HfSb in P213 by DFT (r2SCAN) → volume 22 Å³/atom
bilayer Ruddlesden-Popper Mo2Sr3O7(001) surface by DFT (r2SCAN) → work function 1.6 eV
NiVTeS3 in P4mm by r²SCAN+rVV10 → magnetic moment 0.1 μB/atom
Cr2NiGeO6 in R3, rhombohedral by DFT (r2SCAN) → density 5.77 g/cm³, energy above competing phases 30 meV/atom, cohesive energy 5.24 eV/atom
AlAgSr in Cmcm, orthorhombic by DFT (r2SCAN) → calculated band gap 0.0 eV
β-Ga2O3 in C2/m by DFT (r2SCAN) → shear modulus 80 GPa, Young's modulus 208 GPa [observed: shear modulus = 88 GPa (β, single crystal), Young's modulus = 209.3 GPa (single crystal, resonant ultrasound spectroscopy)]
FeMn2YSr2O9 in P-3c1, trigonal by r²SCAN+U (remark: the magnetic order is undecided) → largest atomic moment 3.88 μB, magnetisation 0.77 T, lead of parallel spins over the best other order 0.0 meV per magnetic atom
SrMg2Sb2 in P-3m1 by diffusion Monte Carlo on cohesion (with LDA's fixed nodes, against r²SCAN) → correction by diffusion Monte Carlo to the cohesive energy -0.11 eV per atom
TcNb3 in Fm-3m, cubic by DFT (r2SCAN) → formation energy -0.2 eV/atom
Mo3CrC3 in Pmm2 by DFT (r2SCAN) → density 8.39 g/cm³, energy above competing phases 21 meV/atom, cohesive energy 6.29 eV/atom, states at Fermi level 0.21 per eV per atom
PdReP2 in P21/c, monoclinic by r²SCAN+rVV10 → calculated band gap 0.0 eV
Ga2Mn3MoC2 in P3m1, trigonal, double counting: fixed, bands: r2scan, kelvin: 600 by r²SCAN+DMFT at 600 K with a fixed double counting → magnetic ions' share of the states at the poorer edge of the gap by DMFT, taken as 0 if there is no gap or a wide band sets it 0.00 %
IrO(OH) in Pmn21, (010) surface by r²SCAN+rVV10 → ionization potential 3.4 eV
VCrNi2 in I-4m2 by DFT (r2SCAN) → bulk modulus 181 GPa
BiTi2O6 in C2/c by r²SCAN+rVV10 → volume 12 Å³/atom
CsTe3I in C2, monoclinic by DFT (r2SCAN) → formation energy -0.7 eV/atom
CuFeO5As in Pnnm, orthorhombic by DFT (r2SCAN) → largest atomic moment 3.61 μB, magnetisation 0.00 T, lead of parallel spins over the best other order -141 meV per magnetic atom
Bi2As2Se3 in R-3m by r²SCAN+D4 → formation energy -0.2 eV/atom
MoFe2O6 in P42/mnm, tetragonal by r²SCAN+U → shear modulus 96 GPa, Young's modulus 250 GPa
TcMo2B2 in P4/mbm, tetragonal by DFT (r2SCAN) → shear modulus 170.4 GPa, Young's modulus 436 GPa
FeGaB in R-3m by DFT (r2SCAN) → calculated band gap 0.0 eV
Cu2GeTe3 in Imm2, orthorhombic by r²SCAN+rVV10 → volume 26 Å³/atom
Sr2N2S in I41/amd, tetragonal by DFT (r2SCAN) → largest altermagnetic splitting 0.30 eV, mean altermagnetic splitting 0.063 eV, lead of the best altermagnetic order over the best other 49.5 meV per magnetic atom
Ta2TiN2 in R-3m, rhombohedral by DFT (r2SCAN) → formation energy -1.3 eV/atom
Co3Mn(110) surface in Fm-3m, cubic by DFT (r2SCAN) → surface energy 2.3 J/m2
ZrNbO4 in I41md, start: r²SCAN by G₀W₀@r²SCAN → quasiparticle weight Z at the Fermi level by G0W0 from r2SCAN 0.54, narrowing of the bands at the Fermi level by G0W0 from r2SCAN 10 %, occupied bandwidth by G0W0 from r2SCAN 0.53 eV
AuSiNS in Pccn, orthorhombic by r²SCAN+rVV10 → magnetic moment 0.0 μB/atom
MoGaLi2O4 in P2/c, monoclinic by the RPA on the spins' coupling (on r²SCAN+U's orbitals) → lead of parallel spins by the RPA -902 meV per magnetic atom
Al2Fe in Fddd, orthorhombic by DFT (r2SCAN) → volume 14 Å³/atom
RuCuO5 in P21212, orthorhombic by r²SCAN+rVV10 → density 5.29 g/cm³, energy above competing phases 53 meV/atom, cohesive energy 4.33 eV/atom, states at Fermi level 0.25 per eV per atom
Ni4Si3 in Pnma by DFT (r2SCAN) → volume 11 Å³/atom
InCoBaO4 in P1, triclinic by r²SCAN+U → density 6.30 g/cm³, energy above competing phases 61 meV/atom